Simulation summary

ordered Hf0.5Ti0.5O2 in C2, +1% (001) biaxial strain by DFT-PBEsol → cell volume per atom 12.7 Å³ per atom
TiSiC2 in P3m1, +1.5% (0001) biaxial strain by WC → theoretical VBM–CBM gap 1.16 eV
Li2Mg4CoAu in R-3m, +1.2% [0001] uniaxial strain by DFT-PBEsol → length of lattice vector a 4.506 Å, lattice parameter c 22.48 Å, crystal density 4.625 g/cm^3, mean nearest-neighbour distance 2.723 Å, minimum first-shell distance around Li 2.723 Å, d_max from Li to its first coordination shell 3.216 Å
ordered Al0.25Ga0.75Sb in P-43m, biaxially strained by -3.6% in the (110) plane, cell otherwise fixed by MACE-MPA-0+D3(BJ) (machine-learned potential) → strain energy per atom 33.77 meV atom⁻¹, average of the two in-plane principal stresses (tension taken as positive) -5.645 GPa
VSnS4 in P-3m1 by rev-vdW-DF2 → maximum spin magnetic moment on a single atom 1.084 μ_B
Hf2ZrCN2 in P-3m1 by DFT-r2SCAN → DOS within ~0.2 eV of EF 0.262 states/eV per atom
AuBiCl4 in Cmmm by DFT (LDA) → electron band mass 0.42 m0
B11 ZrAg in P4/nmm by DFT-PBEsol → DOS within ~0.2 eV of EF 0.559 states/eV per atom, mean Fermi velocity ⟨vF⟩ 4.956 10⁵ m/s
In3GaSe3S in P3m1, -1.5% biaxial strain in the (0001) plane by PBE+D3(BJ) → electron band mass 0.11 m0
AlB5N6 in P-62m, -1.5% [1-100] uniaxial strain by GFN1-xTB (tight binding) (remark: doubtful) → electron band mass 1.21 m0
ZrTa2C3 in P-3m1 by DFT-r2SCAN → formation energy from the elements -0.87 eV per atom
MoFeIr2B2 in Pmn21 by DFT-PBEsol → length of lattice vector a 3.335 Å, b 6.090 Å, lattice parameter c 6.658 Å, crystal density 13.70 g/cm^3, mean nearest-neighbour distance 2.235 Å, minimum first-shell distance around Ir 2.129 Å
gallium antimonide in P4/mmm, P = 3 GPa by DFT-PBEsol → length of lattice vector a 3.194 Å, lattice parameter c 4.306 Å, crystal density 7.240 g/cm^3, mean nearest-neighbour distance 3.120 Å, minimum first-shell distance around Ga 3.120 Å, d_max from Ga to its first coordination shell 3.194 Å [measured: GaSb (zincblende, F-43m) at ambient pressure: density = 5610 kg/m³ (298 K)]
Heusler TiAlRu2 in Fm-3m by DFT-PBEsol → bulk modulus B0 229 GPa
Cs2SnBrI5 in I4mm, +1.2% (001) biaxial strain by DFT-PBEsol (remark: doubtful: the gap is so narrow that the bands may be crossed or inverted) → theoretical VBM–CBM gap 0.13 eV [measured: Cs2SnBrI5 (alloy, Fm-3m): band gap = 1.38 eV (film, optical absorption edge)]
ordered Hf0.5Zr0.5C in P4/mmm by DFT-PBE → bulk modulus B0 232 GPa